D03 GaFe3 (space group No. 225) by rMS-RPBEl → volume 11.9 Å³/atom [measured: GaFe3 (Pm-3m): volume = 12.45 Å³/atom (diffraction)]
In4NP2As (space group No. 160), P = 8 GPa by HSE06 → volume 21.6 Å³/atom
NbZrAs (space group No. 139), under biaxial strain of -1.6% in the (001) plane by PET-OMAD-S (machine-learned potential) → volume 17.6 Å³/atom
Al (aluminium) (space group No. 225), -1.2% [111] uniaxial strain by MEAM (force field) → volume 16.5 Å³/atom [measured: unstrained Al (Fm-3m): volume = 16.41 Å³/atom (diffraction)]
Fe2P-type Pt2Ge (space group P-62m) by PBEsol → volume 15.2 Å³/atom
YP2 (space group No. 191) by HSE06 → volume 18.5 Å³/atom
Zn2Pt2Rh2VNb (space group No. 21) by SevenNet-0 (machine-learned potential) → volume 14.9 Å³/atom
InPb (space group Fddd) by HSE06 → volume 29.1 Å³/atom
MoSi2-type AlCr2, +1% [100] uniaxial strain by LDA → volume 11.9 Å³/atom
BaAs3 (space group No. 12) by r2SCAN → volume 28.1 Å³/atom
PtWS3Te (space group No. 156) by rVV10 → volume 21.3 Å³/atom
La4N3 (space group No. 139) by HSE06 → volume 21.0 Å³/atom
Ga2ScLa (space group No. 123), -0.5% [001] uniaxial strain by r2SCAN → volume 22.4 Å³/atom
Nb3HfC2N2 (space group No. 47) by r2SCAN → volume 11.3 Å³/atom
Ag2SeS (space group No. 8) by PET-OMat-S (machine-learned potential) → volume 21.4 Å³/atom
Li3FrS2 (space group No. 164) by r²SCAN+SOC → volume 33.6 Å³/atom